First-principles data

MACE-MPA-0 (machine-learned potential) run on Mg3Cd3S5Te (space group P3m1, no. 156) finished: volume per atom = 26.2 Å3/atom
B3LYP+SOC run on CdSr2Sb2 (space group Cmc21, no. 36) finished: volume per atom = 35.7 Å3/atom
DFT (r2SCAN) run on rock salt NbC (space group Fm-3m, no. 225), (110) biaxial strain, ε_∥ = +2%, ε_⊥ = 0 finished: theoretical band gap = 0.00 eV [experimental value: unstrained NbC (NaCl type, Fm-3m): band gap 0 eV (a metal, no gap)]
DFT (r2SCAN) run on NbAu (space group Pmma), on the lattice of NbPt finished: N(E) within ~0.2 eV of E_F = 0.646 states/eV per atom
optB88-vdW run on Mg4STe3 (space group Cm, no. 8) finished: theoretical band gap = 2.09 eV
vdW-DF3-opt2 run on GePTe3 (space group R-3, no. 148), (0001) plane strained biaxially by -3% (remark: without LO-TO splitting) finished: highest phonon wavenumber at q = 0 (without LO–TO splitting) = 281 1/cm
DFT (r2SCAN) run on Zn6SeTe5 (space group R3, no. 146) (remark: without LO-TO splitting) finished: highest phonon wavenumber at q = 0 (without LO–TO splitting) = 193 1/cm
SCAN+rVV10 run on WC-type MoP finished: volume per atom = 14.3 Å3/atom [experimental value: volume 14.35 Å³/atom (diffraction)]
PET-OMat-S (machine-learned potential) run on NaYOsH6 (space group F-43m), at 8 GPa finished: volume per atom = 8.9 Å3/atom
PET-OMAD-S (machine-learned potential) run on TiMo5Al2C4 (space group P3m1) finished: volume per atom = 12.1 Å3/atom
DFT-PBEsol run on PdInAgCu (space group P4mm), on the lattice of PdAuAgCu finished: N(E) within ~0.2 eV of E_F = 0.361 states/eV per atom, direction-averaged Drude plasma frequency = 7.151 eV, bare in-plane plasma frequency ω_p,ab = 7.257 eV, free-carrier plasma energy in the c direction = 6.935 eV, mean ρ_0 × λ over crystal directions = 8.978 10⁻¹⁶ Ω m², (ρλ)_ab = 8.493 10⁻¹⁶ Ω m²
EAM (force field) run on Pd (space group Fm-3m) finished: volume per atom = 14.7 Å3/atom [experimental value: volume 14.75 Å³/atom (diffraction)]
DFT-PBEsol run on BiInCdSe (space group R3m, no. 160) finished: volume per atom = 33.1 Å3/atom
OFR2 run on Ga3BP4 (space group P-4m2, no. 115) finished: m_e* = 0.35 m_e
DFT (r2SCAN) run on alpha-CdP2 finished: lowest q = 0 optical phonon frequency ν_opt (minus sign if imaginary) = 57.29 1/cm, orientation-averaged phonon thermal conductivity at 300 K = 9.284 W m⁻¹ K⁻¹, average lattice thermal conductivity of the isotopically pure crystal at 300 K = 9.472 W m⁻¹ K⁻¹ [experimental value: CdP2 (P43212): thermal conductivity 15 W/(m K) (single crystal, 300 K)]
r2SCAN+D3(BJ)-ATM run on Au2SrO2 (space group I41/amd, no. 141) finished: directional harmonic mean hole mass ⟨1/m_h*⟩⁻¹ = 0.342 m_e, maximum zone-centre phonon frequency ω_max of the modelled cell = 554.8 1/cm
WC run on Li2ZrHf (space group P4mm, no. 99) finished: N(E) within ~0.2 eV of E_F = 0.728 states/eV per atom, mean Fermi speed = 2.583 10⁵ m/s
rMS-RPBEl run on WTa3N4 (space group P-6m2, no. 187) finished: volume per atom = 10.6 Å3/atom
HSE12 run on MgZrIrCo (space group F-43m) (remark: without LO-TO splitting) finished: highest phonon wavenumber at q = 0 (without LO–TO splitting) = 321 1/cm
HSE06+D3(BJ) run on AlPSeS2 (space group C2/m, no. 12) finished: volume per atom = 22.5 Å3/atom
MACE-MPA-0 (machine-learned potential) run on Cs2ZnF5 (space group P4/mmm) finished: volume per atom = 24.8 Å3/atom
HISS run on Ca3Cd (space group Pm-3m) (remark: doubtful) finished: mean Fermi speed = 5.153 10⁵ m/s
DFT (r2SCAN) run on Ga4P2AsSb (space group P3m1, no. 156), -2% [1-100] uniaxial strain finished: unit-cell edge length a = 3.946 Å, cell parameter along the c axis = 13.26 Å, crystal density = 4.927 g/cm³, mean nearest-neighbour (NN) spacing = 2.403 Å, minimum first-shell distance around P = 2.354 Å, longest P bond length in the first coordination shell = 2.419 Å
DFT (LDA) run on InAlAu4Sc6 (space group I4/mmm, no. 139) finished: N(E) within ~0.4 eV of E_F = 0.806 states/eV per atom